Li2TlAsO4 (I-42m); HSE; average volume per atom 13.5 Å³ per atom
Al2GaBAs4 (Pmm2); GFN1-xTB (tight binding); average volume per atom 19.8 Å³ per atom
Be2CdHgSe4 (I-4); PET-OMat-S+D3(BJ) (machine-learned potential); average volume per atom 21.9 Å³ per atom
FeNi2Te4 (C2/m), under an applied pressure of 5 GPa; r²SCAN; average volume per atom 19.0 Å³ per atom
KNaCdSe2 (I-4m2); DFT-LDA; average volume per atom 25.5 Å³ per atom
2H-SnS2 (P-3m1); PET-OMat-S+D3(BJ) (machine-learned potential); average volume per atom 22.6 Å³ per atom
WCoP (P-62m); MACE-MPA-0 (machine-learned potential); average volume per atom 12.0 Å³ per atom
AgBiOSe (P4/nmm); DFT-LDA; average volume per atom 18.3 Å³ per atom
Rb2TeS2 (Cmc21), +3% biaxial strain in the (001) plane; GGA-PBEsol; average volume per atom 32.2 Å³ per atom
In2BiSbS4 (P2/m); HSE; average volume per atom 26.0 Å³ per atom
Ti2WAl (P4/mmm); GGA-PBEsol; average volume per atom 15.7 Å³ per atom
TaCuAl (I4mm); DFT-LDA; average volume per atom 14.0 Å³ per atom
ZrIrAgIn (F-43m); HSE; average volume per atom 18.1 Å³ per atom
Ba3MgO4 (P63/mmc); r²SCAN; average volume per atom 18.6 Å³ per atom
LaY3PSbBi2 (Pm); HSE; average volume per atom 29.8 Å³ per atom
In2P2S2Te5Se (P1); GGA-PBEsol; average volume per atom 30.4 Å³ per atom
WAs2 (tungsten diarsenide) (C2/m), +1% strain applied along the [010] axis; GGA-PBEsol; average volume per atom 16.8 Å³ per atom
monoclinic BaCO3 (P21/m), at 8 GPa; GGA-PBEsol; average volume per atom 11.8 Å³ per atom; vs lab value: BaCO3 (Pnma) at ambient pressure: volume 15.19 Å³/atom (diffraction)
InGaSb2 (P4/nmm); GGA-PBEsol; average volume per atom 25.0 Å³ per atom
CsAuCdTe2 (Cmme); r²SCAN; average volume per atom 37.4 Å³ per atom
Al3InAs4 (P-43m), under an applied pressure of 1.5 GPa; GGA-PBEsol; average volume per atom 23.5 Å³ per atom
SiN2 (Pa-3), +2% strain applied along the [111] axis; GGA-PBEsol; average volume per atom 7.4 Å³ per atom
LiSrAs (P4/nmm); HSE; average volume per atom 23.3 Å³ per atom; vs lab value: LiSrAs (Pnma): volume 23.13 Å³/atom (295 K, diffraction)
Sn4S6TeSe (P3m1); MACE-MPA-0+D3(BJ) (machine-learned potential); average volume per atom 23.8 Å³ per atom